{"formula": "RuYPO", "sg": "P4/nmm", "case": "-1% biaxial strain in the (001) plane", "xc": "GGA-PBEsol", "V/N [Å3/atom]": 15.0}
{"formula": "Cu4HgS5", "sg": "I-4", "xc": "GGA-PBEsol", "V/N [Å3/atom]": 18.3}
{"formula": "C14 Laves phase Cr2Ti", "case": "at 9 GPa", "xc": "r2SCAN+rVV10", "V/N [Å3/atom]": 12.7, "measured": "Cr2Ti (P63/mmc) at ambient pressure: volume = 14.05 Å³/atom (diffraction)"}
{"formula": "AgAuSrO2", "sg": "C2/c", "xc": "GGA-PBEsol", "harmonic mean of the directional hole effective masses [m_0]": 0.454}